Simulation summary

WC gives a (0001) slab of SiSn (space group No. 187) (H-passivated thin film, t = 20.9 Å) an ionization energy of 4.28 eV.

r2SCAN predicts that the (001) surface of B-Ta2O5 (space group C2/c) (8.1 Å film) has an ionization energy of 8.67 eV.

r2SCAN+D3(BJ) gives a 2D form of BiSbSTe2 (space group No. 160) (layer number N = 1) (remark: doubtful) an ionization energy of 5.02 eV.

r2SCAN+rVV10 predicts that a sheet of SnPtSe4 (space group P2/m) (2 layers) has an ionization energy of 5.79 eV.

PBEsol+D3(BJ) gives a (0 1 0) slab of Ga2AlAs2Sb (space group No. 44) (8.3 Å thin film) an ionization energy of 4.81 eV.

PBE0@PBE predicts that a (110) film of AlAs (about 14 Å thick) has an ionization energy of 6.13 eV.

PBE+D3 predicts that the (110) surface of SiO2 (space group I-4) (6.3 Å film) has an ionization energy of 8.14 eV. In experiments on SiO2 (amorphous), the ionisation energy is 9.4 eV.

LDA predicts that a (0 0 1) slab of SiGe (space group No. 15) (H-passivated thin film, t = 7.2 Å) has an ionization energy of 4.46 eV.

PBE predicts that a (0 1 0) slab of Ga3AlAs4 (space group No. 8) (9.9 Å thin film) has an ionization energy of 5.12 eV.

r2SCAN predicts that a (1 1 0) slab of tetragonal AGS (10.0 Å thin film) has an ionization energy of 6.19 eV.

PBEsol predicts that the (100) surface of ScIn3Te4 (space group I-42m) (8.3 Å film) has an ionization energy of 5.04 eV.

PBE+D3 gives a (1 0 0) slab of bismuth oxysulfide (space group No. 139) (7.6 Å thin film) an ionization energy of 5.07 eV.

PBE predicts that a (10-10) slab of wurtzite magnesium telluride (4.0 Å thin film) has an ionization energy of 5.81 eV.

HSE06@PBE gives a 2D form of W2Se3Te (space group No. 12) (layer number N = 1) (remark: doubtful) an ionization energy of 5.31 eV.

LDA predicts that a (0 1 0) slab of In2GaAl2As5 (space group No. 8) (4.1 Å thin film) has an ionization energy of 5.43 eV.

r2SCAN gives the (11-20) surface of Cd5S4Se (space group R3m) (6.3 Å film) an ionization energy of 6.05 eV.

PBE0@PBE gives a (1 0 0) slab of GeSiO4 (space group No. 113) (8.5 Å thin film) an ionization energy of 10.19 eV.

PBEsol gives a (1 0 0) slab of InGaP2 (space group No. 31) (6.0 Å thin film) an ionization energy of 5.36 eV.

HSE06@PBE gives the (100) surface of NaLiC2 (space group Imm2) (8.1 Å film) an ionization energy of 5.58 eV.

PBE predicts that the (111) surface of Cu2O (space group Pn-3m) (5.0 Å film) has an ionization energy of 5.24 eV. Experimentally, it has an ionisation energy of 5.78 eV ((111) face, 90 K, 6 eV laser photoemission).

rev-vdW-DF2 gives a sheet of CuTeBr (space group Fddd) (2 layers) an ionization energy of 5.22 eV.

r2SCAN gives a (1 1 0) slab of thortveitite-type magnesium pyroarsenate (15.3 Å thin film) (remark: doubtful: the cells may differ in a second way, such as a distortion that only some of them made, so their differences needn't come from the stated change) an ionization energy of 8.02 eV.

PBEsol gives a (1 0 0) slab of Ge2Si (space group No. 74) (H-passivated thin film, t = 4.0 Å) an ionization energy of 4.94 eV.

PBE+D3 predicts that a (1 0 0) slab of Al2BP3 (space group No. 119) (3.6 Å thin film) has an ionization energy of 5.55 eV.

HSE06@PBE gives a (10-10) film of MgCd2Zn3O6 (about 10 Å thick ({11-20} on the underlying hexagonal axes), with Hg for the outermost Cd) an ionization energy of 7.30 eV.

LDA predicts that a (010) film of ZrO2 (about 8 Å thick) has an ionization energy of 3.80 eV.

rev-vdW-DF2 predicts that a 2D form of NiTiCl6 (space group No. 146) (layer number N = 1) has an ionization energy of 7.02 eV.

WC gives a (1 1 0) slab of SC16 gallium(III) arsenide (4.9 Å thin film) (remark: doubtful: the cells may differ in a second way, such as a distortion that only some of them made, so their differences needn't come from the stated change) an ionization energy of 4.95 eV. Experiment gives GaAs (F-43m) an ionisation energy of 5.56 eV ((110) face).

r2SCAN gives a (0 0 1) slab of MgHf2O5 (space group No. 63) (5.2 Å thin film) an ionization energy of 5.69 eV.

PBEsol+D3(BJ) predicts that a (10-10) slab of gallium antimonide (with a thickness of about 11 Å) has an ionization energy of 4.39 eV.

PBE0+D4 gives sulfur at the nitrogen position (S_N) in a sheet of boron nitride (1 out of 16) (remark: doubtful) an ionization energy of 3.51 eV.

HSE06@PBE gives a sheet of As4S3Se3 (space group Cm) (2 layers) (remark: doubtful) an ionization energy of 5.59 eV.